Formula	Space group	Case	Theory	Remark	Result	expt.
CuAl$_{5}$	#167	-	EAM (force field)	-	elastic constant C$_{44}$ 27.39 GPa	-
SnZnTe$_{2}$	#166	-	SCAN	doubtful: it includes the strain energy of another functional's geometry	heat of formation -0.16 eV per atom	-
ThPd2Si2	I4/mmm	+1.6% biaxial strain in the (001) plane	SevenNet-l3i5 (machine-learned potential)	without LO-TO splitting	highest-frequency Γ mode without LO–TO splitting 408 cm^-1	-
Ba$_{2}$CuWO$_{6}$	#139	-	GGA-PBEsol	-	DOS within ~0.2 eV of E$_{F}$ 0.259 states/eV per atom	-
Cs$_{3}$Mn$_{2}$CrF$_{12}$	#38	-	r²SCAN	-	DOS within ~0.4 eV of E$_{F}$ 0.119 states/eV per atom; spin polarization ratio near the Fermi energy 100 %; maximum atom-resolved spin moment 3.274 μB	-
wurtzite aluminum arsenide	-	+2.4% biaxial strain in the (10-10) plane	r²SCAN	-	strain energy 12.66 meV atom⁻¹; average in-plane stress (tensile positive) 3.599 GPa	-
rock salt yttrium bismuthide	-	-	SCAN	-	cell volume per atom 30.9 A^3/atom	-
gamma-MoC	P-6m2	-	SevenNet-l3i5 (machine-learned potential)	-	lowest optical-branch frequency at the BZ center (negative for an imaginary mode) 455.9 cm^-1	-
Mn3PtTe4	C2/m	no spin	GGA-PBE	-	DOS within ~0.4 eV of E$_{F}$ 1.110 states/eV per atom	-
Sc$_{3}$AlO$_{6}$	#146	-	DFT-LDA	doubtful: it includes the strain energy of another functional's geometry	heat of formation -3.79 eV per atom	-
KTaS3	R3m	-	TPSS	-	average electron effective mass 0.48 m_0	-
TaVCSn	#25	at 10 GPa	GGA-PBEsol	-	DOS within ~0.2 eV of E$_{F}$ 0.545 states/eV per atom	-
Pb3HfTi2O9	Cmmm	-	MACE-MPA-0+D3(BJ) (machine-learned potential)	without LO-TO splitting	highest-frequency Γ mode without LO–TO splitting 814 cm^-1	-
GeSiO4	I-4	+2.25% biaxial strain in the (001) plane, other dimensions held	r²SCAN	-	strain energy 1.308 meV atom⁻¹; average in-plane stress (tensile positive) 1.149 GPa	-
cubic zinc sulfide	-	+3% biaxial strain in the (001) plane	PBE+D3(BJ)	-	strain energy 7.959 meV atom⁻¹; average in-plane stress (tensile positive) 2.395 GPa	-
rutile SnO2	P42/mnm	-1.5% uniaxial strain along [001]	rigid-ion Morse (force field)	-	cell volume per atom 11.9 A^3/atom	unstrained SnO2 (P42/mnm): volume = 11.92 Å³/atom (diffraction)
NbWMo$_{6}$	#47	+3.6% uniaxial strain along [100], other dimensions held	GGA-PBE	doubtful	strain energy 26.39 meV atom⁻¹	-
CdHgTe$_{2}$	#31	-	r²SCAN	-	cell volume per atom 35.4 A^3/atom	-
Pd$_{3}$Fe	#123	-	GGA-PBE	not the ground state	cell volume per atom 14.7 A^3/atom	-
CsLiNb$_{2}$Se$_{6}$	#155	-	PET-MAD-S 1.6 (machine-learned potential)	without LO-TO splitting	highest-frequency Γ mode without LO–TO splitting 264 cm^-1	-
SrYCoO$_{4}$	#107	-	DFT-LDA	-	DOS within ~0.4 eV of E$_{F}$ 0.366 states/eV per atom	-
BaPtSi$_{3}$	#107	-	PW91	-	calculated band gap 0.00 eV	band gap = 0 eV (a metal, no gap)
LaPdSn	#216	-	r²SCAN	without LO-TO splitting	highest-frequency Γ mode without LO–TO splitting 133 cm^-1	-
Sc$_{2}$InGaN$_{4}$	#69	-	DFT-LDA	-	energy relative to the Pmm2 ordering 6.360 meV atom⁻¹	-
Sr$_{2}$HfTiO$_{6}$	#38	-	r²SCAN	doubtful	hole effective mass (harmonic mean over directions) 1.326 m_0	-
W$_{2}$Sn$_{2}$S$_{7}$Se	#6	-	PBE+D3(BJ)	-	heat of formation -0.39 eV per atom	-
Fe$_{3}$CoB$_{4}$	#6	-	PET-OMat-S (machine-learned potential)	-	cell volume per atom 7.9 A^3/atom	-
orthorhombic tungsten phosphide	-	at 3 GPa	GGA-PBE	-	cell length a 5.724 angstrom; lattice constant b 3.248 angstrom; length of lattice vector c 6.239 angstrom; density 12.30 g/cc; mean distance to the closest neighbouring atom 2.467 angstrom; shortest W–neighbor distance in the first coordination shell 2.467 angstrom	WP (MnP type, Pnma) at ambient pressure: density = 12.06 g/cm³ (direct density measurement); WP (Pnma): a = 5.732, b = 3.249, c = 6.225 Å (single crystal, 120 K, single-crystal XRD, on the paper's own axes)
SnSiO$_{4}$	#14	-1.2% biaxial strain in the (001) plane	r²SCAN	-	cell length a 5.205 angstrom; lattice constant b 4.483 angstrom; length of lattice vector c 5.306 angstrom; density 6.058 g/cc; mean distance to the closest neighbouring atom 1.814 angstrom; shortest O–neighbor distance in the first coordination shell 1.727 angstrom	-
GdYGe$_{2}$	#38	+1% biaxial strain in the (100) plane	GGA-PBEsol	-	cell length a 3.896 angstrom; lattice constant b 4.316 angstrom; length of lattice vector c 10.77 angstrom; density 7.177 g/cc; mean distance to the closest neighbouring atom 2.810 angstrom; shortest Gd–neighbor distance in the first coordination shell 2.969 angstrom	-
LuSmTe2	R-3m	-	PET-OMat-S (machine-learned potential)	-	cell volume per atom 29.2 A^3/atom	-
MgAuP	#189	-	GGA-PBEsol	-	DOS within ~0.2 eV of E$_{F}$ 0.167 states/eV per atom	-